Calculated properties

According to r2SCAN, rhombohedral OsRaSc2 [R-3m] has a ΔEf of 0.10 eV per atom. According to r2SCAN, trigonal Mn4N8Zn3 [P3m1] has a ΔEf of -0.14 eV per atom. According to r2SCAN, monoclinic KLi2NbO12Si4 [C2] has a ΔEf of -2.89 eV per atom. At the PBEsol level, Hf2AlGe [Amm2] shows a ΔEf of -0.61 eV per atom. At the PBEsol level, cubic indium monophosphide [Pa-3] shows a ΔEf of -0.10 eV per atom. Measurements on InP (F-43m) find a formation enthalpy of -70.2 kJ/mol (298 K, tin solution calorimetry). At the r2SCAN level, CaWO4 [I41/a] shows a ΔEf of -2.88 eV per atom. In experiments on CaWO4 (I41/a), the formation enthalpy is -387 kcal/mol, or -2.8 eV/atom (298 K). At the r2SCAN level, TaAgAl [Cmme] shows a ΔEf of -0.15 eV per atom. According to r2SCAN, tetragonal AlKSi4Te10 [I-4] has a ΔEf of -0.29 eV per atom.